Computed values

[r2SCAN meta-GGA] MoRu5 [Cmmm], at 1.5 GPa: cell volume per atom = 13.9 Å³/atom
[DFT-LDA] C14H24Si2 [C2/m]: cell volume per atom = 8.8 Å³/atom; vs experiment: volume = 10.27 Å³/atom (173 K, diffraction)
[r2SCAN meta-GGA] Ti2TaNbNi2Al10 [I4/mmm]: cell volume per atom = 15.1 Å³/atom
[SevenNet-l3i5+D3(BJ) (machine-learned potential)] Mg3ZnGe2Si2O12 [P1]: cell volume per atom = 10.7 Å³/atom